Computed values

monoclinic ZrCu2Cl6 (space group C2); HSE06; computed direct gap E_g^dir 3.11 eV
triclinic Re6Te3Se8 (space group P1); HSE06; computed direct gap E_g^dir 0.87 eV
trigonal CdSb2O6 (space group P-31m); HSE06; computed direct gap E_g^dir 3.87 eV
low-pressure magnesium boron nitride; HSE06; computed direct gap E_g^dir 2.54 eV
ZnIr2Se4 (space group Fd-3m); HSE06; computed direct gap E_g^dir 1.69 eV
half-Heusler IrZrSb; HSE06; computed direct gap E_g^dir 2.54 eV; vs measured: smallest direct gap 1.9 eV (powder, diffuse reflectance)
rhombohedral LuOF (lutetium oxyfluoride) (space group R-3m); HSE06; computed direct gap E_g^dir 6.60 eV
orthorhombic LiI·H2O (space group Cmcm); r2SCAN; computed direct gap E_g^dir 4.29 eV
Li2CdSnSe4 (space group Pmn21); HSE06; computed direct gap E_g^dir 2.31 eV; vs measured: Li2CdSnSe4 (Pna21): band gap 2.2 eV (powder, diffuse reflectance)
orthorhombic RbGe2F5 (space group Ima2); HSE06; computed direct gap E_g^dir 5.02 eV
orthorhombic CuOCl (space group Pmmn); HSE06+D3; computed direct gap E_g^dir 1.94 eV; density 4.26 g/cm^3; energy relative to competing phases 305 meV atom⁻¹
monoclinic TlSeO2F (space group P21/m); HSE06; computed direct gap E_g^dir 3.73 eV